First-principles data

crystal	space group	system	theory	remark	result	experiment
W5Si3	I4/mcm	(100) surface	r2SCAN+rVV10	-	vacuum work function 4.39 eV	-
Mg5Pd2	P6_3/mmc, No. 194	-	DFT-r2SCAN	-	enthalpy of formation -0.47 eV per atom	formation enthalpy = -328 kJ/mol (Mg5Pd2 intermetallic, 298 K, solution calorimetry in liquid Al)
KTl3Se2 (401) surface	C2/m, No. 12	-	DFT-r2SCAN	perhaps lowered by a distortion	surface formation energy 0.15 J/m²	-
SrSe3	P-42_1m, No. 113	-	DFT-r2SCAN	-	K0 37 GPa	-
Rb2TcBr4Cl2	I4/mmm, No. 139	-	r2SCAN+rVV10	-	K0 18 GPa	-
Li5Sn2Bi	P-3m1, No. 164	-	r2SCAN+rVV10	-	average volume per atom 20.9 Å³ per atom	-
Hf2AlSi2	P4/mbm	-	DFT-r2SCAN	-	enthalpy of formation -0.57 eV per atom	-
Sc2GeSe	R-3m	-	DFT-r2SCAN	-	elongation of the equilibrium crystal habit 1.01; flatness of the equilibrium crystal habit 1; percentage area of the main crystallographic form in the equilibrium habit 98 %; Wulff-shape surface energy Σγ_hkl A_hkl/ΣA_hkl 0.738 J/m²; ΔEf (5 nm particle) -1.282 eV per atom; Wulff crystal sphericity 0.81	-
4H-BaRhO3	P6_3/mmc, No. 194	neutral oxygen vacancy (V_O), O-rich	DFT-r2SCAN	-	defect formation enthalpy ΔHf 2.26 eV	-
MnCo7	P-6m2	(0001) surface	DFT-r2SCAN	-	non-dissociative CO2 adsorption energy with the r2SCAN functional -0.70 eV	-
ferroelectric orthorhombic ZrO2	-	antimony on the zirconium site (Sb_Zr)	r2SCAN, against HSE06's band edges	-	EA − EV 3.20 eV; depth ΔE of the deepest defect level from the closer of Ec and Ev 2.29 eV	-
MgFeCrO4	Imma, No. 74	-	r2SCAN+U	-	energy gain of the most stable spin configuration, collinear or otherwise, over ferromagnetic alignment 38 meV per magnetic atom	-
Pd3Sb2S2 (001) surface	C2/m, No. 12	-	DFT-r2SCAN	-	O adsorption energy (r2SCAN) 1.19 eV; r2SCAN-calculated adsorption energy E_ads for CO -0.37 eV; E_ads(O) − E_ads(CO) (r²SCAN) 1.558 eV	-
CuAu-ordered InGaSb2	P-4m2	interstitial Co	the study of a defect (r2SCAN+rVV10, against HSE06's band edges)	-	E_form (mid-gap Fermi level, growth conditions favoring the defect) 2.02 eV; interstitial formation energy at mid-gap (elemental reference) 1.86 eV	-
Na32Mn7GaO32	P1, No. 1	-	r2SCAN+U	the magnetic order is undecided	largest local moment 2.39 μ_B; magnetization 0.24 T; ferromagnetic stabilization energy relative to the lowest competing magnetic order 0.0 meV per magnetic atom	-
RhSnS	Pbca	-	DFT-r2SCAN	-	calculated density 7.56 g/cm^3; decomposition energy ΔEd (compound minus competing phases) 18 meV per atom; cohesive energy Ec 4.47 eV per atom	-